α-TiCl3 in R-3, sheet, 2 layers; LDA; electronic density of states near the Fermi level (within about 0.2 eV) 0.666 states/eV per atom; near-EF spin polarization 98.85 %; highest spin moment of any atom 0.901 μB
rhombohedral scandium zirconium nitride (ScZrN₂) in R3̄m, #166, (112̄0)-oriented surface, 4.8 Å thick film; HSE06; electronic density of states near the Fermi level (within about 0.2 eV) 0.375 states/eV per atom
scandium palladium silicide (Sc₂PdSi₂), (100) film, with a thickness of about 13 Å, orientation given in the ordered crystal's own axes; HISS; electronic density of states near the Fermi level (within about 0.2 eV) 0.447 states/eV per atom
(101̄0) rhombohedral intermetallic Sc₃Rh₄Zn surface in R3̄m, #166, 6.4 Å thick film; PBEsol; electronic density of states near the Fermi level (within about 0.2 eV) 0.472 states/eV per atom
(101̄0) hexagonal intermetallic Hf₃PdNi₂Al₃ surface in P6̄2m, #189, 12.0 Å thick film; PBEsol; electronic density of states near the Fermi level (within about 0.2 eV) 0.595 states/eV per atom
CaCo4As2, (100) film, about 14 Å thick (on the ordered crystal's own axes), with P for the outermost As; HSE06 (remark: doubtful: the cells may be in different spin or electronic states, so their differences needn't come from the stated change); electronic density of states near the Fermi level (within about 0.2 eV) 0.160 states/eV per atom; near-EF spin polarization 35.67 %; highest spin moment of any atom 1.904 μB
(100) tetragonal intermetallic RhGa₃ surface in P4₂/mnm, #136, 16.2 Å thick film; HSE06; electronic density of states near the Fermi level (within about 0.2 eV) 0.251 states/eV per atom
(112̄0) hexagonal intermetallic ScPdGa surface in P6̄m2, #187, 6.5 Å thick film; PBEsol; electronic density of states near the Fermi level (within about 0.2 eV) 0.846 states/eV per atom
tetragonal strontium lanthanum selenide (SrLa₄Se₅) in I4/mmm, #139; MS-B86bl; electronic density of states near the Fermi level (within about 0.2 eV) 0.525 states/eV per atom
(110) tetragonal intermetallic VNi₂Zn surface in P4/mmm, #123, 3.6 Å thick film; r²SCAN+rVV10; electronic density of states near the Fermi level (within about 0.2 eV) 1.023 states/eV per atom
(001) orthorhombic intermetallic SrZn surface in Pnma, #62, 6.2 Å thick film; r²SCAN (remark: doubtful); electronic density of states near the Fermi level (within about 0.2 eV) 0.681 states/eV per atom
WTi2SiC4 in P3m1; r²SCAN; electronic density of states near the Fermi level (within about 0.2 eV) 0.305 states/eV per atom
(110) tetragonal intermetallic TaW₅Mo₄ surface in P4/mmm, #123, 6.7 Å thick film; r²SCAN+rVV10+SOC; electronic density of states near the Fermi level (within about 0.2 eV) 0.900 states/eV per atom
tetragonal rubidium manganese phosphide (RbMnP) in P4/nmm, #129; HSE12s; electronic density of states near the Fermi level (within about 0.2 eV) 0.274 states/eV per atom; near-EF spin polarization -24.22 %; highest spin moment of any atom 4.162 μB [experimental value: ordered moment 3.87 μB (powder, for Mn, 12.5 K, neutron diffraction)]
monoclinic calcium iridium germanide (Ca₃Ir₂Ge₄) in C2/m, #12, (010)-oriented surface, 4.3 Å thick film; vdW-DF3-opt2 (remark: doubtful); electronic density of states near the Fermi level (within about 0.2 eV) 0.532 states/eV per atom
Sc5BiSe4 in Immm, (001) surface, 9.7 Å film; HSE06; electronic density of states near the Fermi level (within about 0.2 eV) 0.434 states/eV per atom